Ba4Mg3(CO3)6(C2O4) (P-1)
functional: PBE0
magnetic moment: 0.00 Bohr magnetons per atom

Cu2Al3AsSe4 (I-4m2, No. 119)
functional: PBEsol
calculated E_g^dir: 0.66 eV

RhZrTe (F-43m, No. 216)
functional: PBE
mass per unit volume: 8.23 g cm⁻³
signed distance to the hull of all other phases (positive above): 184 meV per atom
atomization energy per atom: 5.43 eV atom⁻¹
N(E_F): 1.41 per eV per atom

Au4Zn (Imma, No. 74)
functional: r2SCAN
formation energy per atom: 0.13 eV atom⁻¹

Cs2Ga2Se5 (C2/c, No. 15)
functional: PBE
mass per unit volume: 4.09 g cm⁻³
signed distance to the hull of all other phases (positive above): -5 meV per atom
atomization energy per atom: 3.09 eV atom⁻¹

Ba4Nb2O9 (P-3m1, No. 164)
functional: r2SCAN
calculated energy gap: 3.49 eV

Ni2VSi (Fm-3m, No. 225)
functional: r2SCAN
remark: the magnetic order is undecided
magnetic moment: 0.00 Bohr magnetons per atom

Cs3NiO2(O2)2 (P-1)
functional: r2SCAN+U
remark: the magnetic order is undecided
maximum on-site magnetic moment: 0.78 Bohr magnetons
magnetic polarization J: 0.05 T
magnetic energy difference ΔE = E_other − E_FM (lowest-energy other order): -1 meV per magnetic atom

MnCoB8 (P2_12_12, No. 18)
functional: r2SCAN
formation energy per atom: -0.11 eV atom⁻¹

Co2Ta4O13 (C2/m, No. 12)
functional: r2SCAN+U
maximum on-site magnetic moment: 2.93 Bohr magnetons
magnetic polarization J: 0.00 T
magnetic energy difference ΔE = E_other − E_FM (lowest-energy other order): -74 meV per magnetic atom

Hf2FeCoSb2 (P-4m2, No. 115)
functional: PBE
calculated energy gap: 0.00 eV

Ti2NiPt (Fm-3m, No. 225)
functional: r2SCAN
mass per unit volume: 9.91 g cm⁻³
atomization energy per atom: 5.52 eV atom⁻¹
N(E_F): 1.25 per eV per atom

Rb2HgPdCl6 (I4/mmm)
functional: HSE06
calculated energy gap: 1.86 eV

CoFe3O6 (R3, No. 146)
functional: HSE06
maximum on-site magnetic moment: 3.94 Bohr magnetons
magnetic polarization J: 0.60 T
magnetic energy difference ΔE = E_other − E_FM (lowest-energy other order): -156 meV per magnetic atom

K2Mn5As4 (P-4m2, No. 115)
functional: r2SCAN
magnetic moment: 0.45 Bohr magnetons per atom

MoSeCl3 (C2/m, No. 12)
functional: r2SCAN+rVV10
volume per atom: 23.5 Å³ per atom
experiment: MoSeCl3 (C2/c): volume 24.53 Å³/atom (293 K, diffraction)